Calculated properties

GGA-PBE run on LiC (Immm) finished: shear modulus (VRH average) = 28.47 GPa, modulus of elasticity (Hill average) = 69.74 GPa
GGA-PBE run on Hg₂ZnTe₃ (Imm2, no. 44) finished: shear modulus (VRH average) = 15.62 GPa, modulus of elasticity (Hill average) = 41.15 GPa, Voigt-Reuss-Hill Poisson ratio ν_VRH = 0.317, isotropic aggregate V_P = 2.904 km/s, v_t (polycrystal) = 1.503 km/s, Θ_D (elastic) = 154.6 K
GGA-PBEsol run on SrPbTi₂O₆ (Fm3̄m, no. 225) finished: shear modulus (VRH average) = 107.4 GPa, modulus of elasticity (Hill average) = 270.5 GPa, maximum zone-centre phonon frequency ω_max of the modelled cell = 813.3 cm-1, Voigt-Reuss-Hill Poisson ratio ν_VRH = 0.260, isotropic aggregate V_P = 6.993 km/s, v_t (polycrystal) = 3.985 km/s
Stillinger-Weber (force field) run on Cd₃HgSTe₂Se (Cm, no. 8) finished: shear modulus (VRH average) = 22.82 GPa, modulus of elasticity (Hill average) = 59.14 GPa, maximum zone-centre phonon frequency ω_max of the modelled cell = 335.7 cm-1, alloy formation enthalpy from the R3m parent compounds Cd₃HgSTe₃ and Cd₃HgSSe₃ = 8.046 meV per atom, Voigt-Reuss-Hill Poisson ratio ν_VRH = 0.296, isotropic aggregate V_P = 3.542 km/s
rev-vdW-DF2 run on WMoSe₂Te₂ (P6̄m2, no. 187) finished: shear modulus (VRH average) = 34.99 GPa, modulus of elasticity (Hill average) = 83.66 GPa, elastic modulus C11 = 157.2 GPa, elastic modulus C12 = 32.80 GPa
PET-OMAD-S+D3(BJ) (machine-learned potential) run on BiSbSeTe₂ (R3m, no. 160) finished: shear modulus (VRH average) = 25.88 GPa, modulus of elasticity (Hill average) = 66.00 GPa, elastic modulus C11 = 78.25 GPa, elastic modulus C12 = 25.26 GPa, elastic modulus C13 = 40.11 GPa, elastic modulus C33 = 74.06 GPa
SevenNet-0 (machine-learned potential) run on Ca₃Ag₃AsP₂ (P6̄, no. 174) finished: shear modulus (VRH average) = 22.97 GPa, modulus of elasticity (Hill average) = 61.52 GPa, maximum zone-centre phonon frequency ω_max of the modelled cell = 213.0 cm-1, alloy formation enthalpy from the P6̄2m parent compounds CaAgAs and CaAgP = 6.941 meV per atom, Voigt-Reuss-Hill Poisson ratio ν_VRH = 0.339, isotropic aggregate V_P = 4.275 km/s
GGA-PBE run on Ga₇P₄Sb₃ (R3, no. 146) finished: shear modulus (VRH average) = 39.91 GPa, modulus of elasticity (Hill average) = 98.10 GPa, elastic modulus C11 = 119.3 GPa, elastic modulus C12 = 34.06 GPa, elastic modulus C13 = 27.10 GPa, elastic modulus C33 = 128.1 GPa
PET-OMAD-S (machine-learned potential) run on ZrMoN₂ (P6̄m2, no. 187) finished: shear modulus (VRH average) = 117.1 GPa, modulus of elasticity (Hill average) = 307.9 GPa, elastic modulus C11 = 417.5 GPa, elastic modulus C12 = 196.0 GPa, elastic modulus C13 = 208.8 GPa, elastic modulus C33 = 429.0 GPa
PET-MAD-S 1.6 (machine-learned potential) run on Mg4CdSe5 (R3m) finished: shear modulus (VRH average) = 17.32 GPa, modulus of elasticity (Hill average) = 46.35 GPa, elastic modulus C11 = 75.89 GPa, elastic modulus C12 = 36.15 GPa, elastic modulus C13 = 31.18 GPa, elastic modulus C33 = 80.69 GPa
GGA-PBE run on beta-Y₂Si₂O₇ (C2/m, no. 12) finished: shear modulus (VRH average) = 59.82 GPa, modulus of elasticity (Hill average) = 156.8 GPa, Voigt-Reuss-Hill Poisson ratio ν_VRH = 0.311, isotropic aggregate V_P = 7.455 km/s, v_t (polycrystal) = 3.907 km/s, Θ_D (elastic) = 548.7 K [measured: shear modulus = 65 GPa, Young's modulus = 188 GPa (beta (type C), ceramic, 300 K, nanoindentation), Poisson's ratio = 0.32]
SevenNet-0+D3(BJ) (machine-learned potential) run on BiSbSe₂Te (C2/m, no. 12) finished: shear modulus (VRH average) = 14.17 GPa, modulus of elasticity (Hill average) = 38.42 GPa, Voigt-Reuss-Hill Poisson ratio ν_VRH = 0.355
PET-OMAD-S (machine-learned potential) run on Ti₃VC₂N₂ (R3m, no. 160) finished: shear modulus (VRH average) = 163.8 GPa, modulus of elasticity (Hill average) = 406.5 GPa, elastic modulus C11 = 473.2 GPa, elastic modulus C12 = 143.5 GPa, elastic modulus C13 = 170.8 GPa, elastic modulus C33 = 434.1 GPa
MACE-MPA-0 (machine-learned potential) run on CoPd₂Ni₅Si₈ (Pm, no. 6) finished: shear modulus (VRH average) = 69.64 GPa, modulus of elasticity (Hill average) = 182.5 GPa, Voigt-Reuss-Hill Poisson ratio ν_VRH = 0.310, isotropic aggregate V_P = 6.259 km/s, v_t (polycrystal) = 3.282 km/s, Θ_D (elastic) = 468.7 K
GGA-PBE run on CaSc₂CO₂ (I4/mmm, no. 139) finished: shear modulus (VRH average) = 47.54 GPa, modulus of elasticity (Hill average) = 125.4 GPa, elastic modulus C11 = 162.9 GPa, elastic modulus C12 = 117.3 GPa, elastic modulus C13 = 74.42 GPa
PBE+D3(BJ) run on Ta₂W₂O₁₁ (R3̄m, no. 166) finished: shear modulus (VRH average) = 25.89 GPa, modulus of elasticity (Hill average) = 66.63 GPa, elastic modulus C11 = 151.1 GPa, elastic modulus C12 = 70.12 GPa, elastic modulus C13 = 27.77 GPa, elastic modulus C33 = 39.67 GPa
PET-OMat-S (machine-learned potential) run on Fe₂Ni₂Tl₂Te₃S (C2, no. 5) (remark: not the ground state) finished: shear modulus (VRH average) = 10.12 GPa, modulus of elasticity (Hill average) = 27.56 GPa, maximum zone-centre phonon frequency ω_max of the modelled cell = 332.1 cm-1, alloy formation enthalpy from the I4̄m2 parent compounds FeNiTlS₂ and FeNiTlTe₂ = 6.014 meV per atom
MACE-MPA-0+D3(BJ) (machine-learned potential) run on TeSe₃O₁₂ (P1̄, no. 2) finished: shear modulus (VRH average) = 74.31 GPa, modulus of elasticity (Hill average) = 179.7 GPa, maximum zone-centre phonon frequency ω_max of the modelled cell = 659.8 cm-1, alloy formation enthalpy from the Pnma parent compounds TeO₃ and SeO₃ = 7.406 meV per atom, Voigt-Reuss-Hill Poisson ratio ν_VRH = 0.209, isotropic aggregate V_P = 6.163 km/s
r²SCAN run on Cd₃ZnSe₂Te₂ (Cmm2, no. 35) finished: shear modulus (VRH average) = 16.82 GPa, modulus of elasticity (Hill average) = 45.17 GPa, Voigt-Reuss-Hill Poisson ratio ν_VRH = 0.343, isotropic aggregate V_P = 3.543 km/s, v_t (polycrystal) = 1.733 km/s, Θ_D (elastic) = 186.0 K
EAM (force field) run on Pt₂Pd₃ (Immm, no. 71) finished: shear modulus (VRH average) = 64.01 GPa, modulus of elasticity (Hill average) = 177.5 GPa
SevenNet-l3i5 (machine-learned potential) run on HfTiGeSi₃ (C2, no. 5) finished: shear modulus (VRH average) = 68.87 GPa, modulus of elasticity (Hill average) = 174.6 GPa
SevenNet-0 (machine-learned potential) run on Pt2GeSi (Pmn21) finished: shear modulus (VRH average) = 17.90 GPa, modulus of elasticity (Hill average) = 51.44 GPa
PET-OMat-S (machine-learned potential) run on IrCoSi₂ (P2₁, no. 4) finished: shear modulus (VRH average) = 79.63 GPa, modulus of elasticity (Hill average) = 214.5 GPa, Voigt-Reuss-Hill Poisson ratio ν_VRH = 0.347, isotropic aggregate V_P = 5.728 km/s, v_t (polycrystal) = 2.773 km/s, Θ_D (elastic) = 401.7 K
PET-OMat-S (machine-learned potential) run on SnSi₇C₄Ge₄ (P3m1, no. 156) finished: shear modulus (VRH average) = 53.12 GPa, modulus of elasticity (Hill average) = 135.0 GPa, elastic modulus C11 = 153.6 GPa, elastic modulus C12 = 52.67 GPa, elastic modulus C13 = 64.51 GPa, elastic modulus C33 = 234.0 GPa
PET-OMat-S (machine-learned potential) run on InGaTe₅ (I4̄, no. 82) finished: shear modulus (VRH average) = 10.57 GPa, modulus of elasticity (Hill average) = 24.19 GPa, maximum zone-centre phonon frequency ω_max of the modelled cell = 199.4 cm-1, alloy formation enthalpy from the I4/m parent compounds Ga₂Te₅ and In₂Te₅ = 5.993 meV per atom, Voigt-Reuss-Hill Poisson ratio ν_VRH = 0.145, isotropic aggregate V_P = 2.158 km/s
SevenNet-l3i5 (machine-learned potential) run on Ag₂Sb₂Te₃Se (I4/mmm, no. 139) finished: shear modulus (VRH average) = 17.24 GPa, modulus of elasticity (Hill average) = 46.83 GPa, maximum zone-centre phonon frequency ω_max of the modelled cell = 113.9 cm-1, Voigt-Reuss-Hill Poisson ratio ν_VRH = 0.359, isotropic aggregate V_P = 3.360 km/s, v_t (polycrystal) = 1.578 km/s
r²SCAN run on Li₂TaNbO₆ (R3, no. 146) finished: shear modulus (VRH average) = 79.39 GPa, modulus of elasticity (Hill average) = 196.6 GPa, alloy formation enthalpy from the R3c parent compounds LiTaO₃ and LiNbO₃ = 1.968 meV per atom, Voigt-Reuss-Hill Poisson ratio ν_VRH = 0.238, isotropic aggregate V_P = 6.183 km/s, v_t (polycrystal) = 3.624 km/s
MACE-MPA-0+D3(BJ) (machine-learned potential) run on ZnZrO₃ (R3c, no. 161) finished: shear modulus (VRH average) = 63.46 GPa, modulus of elasticity (Hill average) = 168.4 GPa, elastic modulus C11 = 269.5 GPa, elastic modulus C12 = 139.4 GPa, elastic modulus C13 = 111.0 GPa, elastic modulus C33 = 216.6 GPa
GGA-PBEsol run on Pd finished: shear modulus (VRH average) = 51.66 GPa, modulus of elasticity (Hill average) = 143.0 GPa, elastic modulus C11 = 243.7 GPa, elastic modulus C12 = 186.7 GPa, elastic modulus C44 = 76.86 GPa, Voigt-Reuss-Hill Poisson ratio ν_VRH = 0.384 [measured: shear modulus = 50 GPa, Young's modulus = 121 GPa (fcc, 293 K, dynamic), C11 = 234.1 GPa (fcc, 0 K), C12 = 177.1 GPa (single crystal, 293 K, ultrasonic), C44 = 71.73 GPa (single crystal, 300 K), Poisson's ratio = 0.39 (polycrystal, 295 K)]
PET-MAD-S 1.6+D3(BJ) (machine-learned potential) run on CsKBr₂ (R3̄m, no. 166) finished: shear modulus (VRH average) = 7.51 GPa, modulus of elasticity (Hill average) = 19.05 GPa, elastic modulus C11 = 22.30 GPa, elastic modulus C12 = 6.36 GPa, elastic modulus C13 = 11.23 GPa, elastic modulus C33 = 21.86 GPa
GGA-PBEsol run on Pb₈Se₃STe₄ (I4/mmm, no. 139) finished: shear modulus (VRH average) = 27.72 GPa, modulus of elasticity (Hill average) = 69.94 GPa, maximum zone-centre phonon frequency ω_max of the modelled cell = 141.9 cm-1, Voigt-Reuss-Hill Poisson ratio ν_VRH = 0.261, isotropic aggregate V_P = 3.229 km/s, v_t (polycrystal) = 1.835 km/s
PET-OMat-S+D3(BJ) (machine-learned potential) run on Ga₂AlAsSb₂ (Cmc2₁, no. 36) finished: shear modulus (VRH average) = 30.75 GPa, modulus of elasticity (Hill average) = 77.72 GPa, Voigt-Reuss-Hill Poisson ratio ν_VRH = 0.264, Vickers hardness (empirical model) = 4.643 GPa